Calculated properties

* FeNi4Pd2Pt (No. 99), +0.75% strain applied along the [001] axis: MACE-MPA-0 (machine-learned potential) strain-induced change in total energy 0.304 meV atom⁻¹, uniaxial stress (tension positive) 1.016 GPa
* ordered In0.75Ga0.25P0.75Sb0.25 (No. 6): r2SCAN+rVV10 (remark: doubtful: it includes the strain energy of another functional's geometry) heat of formation -0.27 eV atom⁻¹
* ordered Sc0.75Ga0.25N (No. 65): DFT (LDA) calculated band gap E_g 0.38 eV
* θ-Al2O3 (No. 12), -2% (001) biaxial strain: SevenNet-0+D3(BJ) (machine-learned potential) strain-induced change in total energy 7.977 meV atom⁻¹, mean biaxial stress (tension positive) -6.643 GPa
* Sn4SSe3 (Pm): GW (G0W0@PBEsol) calculated band gap E_g 0.87 eV; vs expt.: Sn4SSe3 (alloy, Pnma): band gap 0.99 eV (77 K)
* SrCdP (P-6m2): PET-OMat-S (machine-learned potential) heat of formation -0.55 eV atom⁻¹
* NbO4Ti (No. 119): DFT-r2SCAN net magnetization 0.13 μB/atom
* MgW2 (No. 227): PET-OMAD-S (machine-learned potential) cell volume per atom 17.7 A^3/atom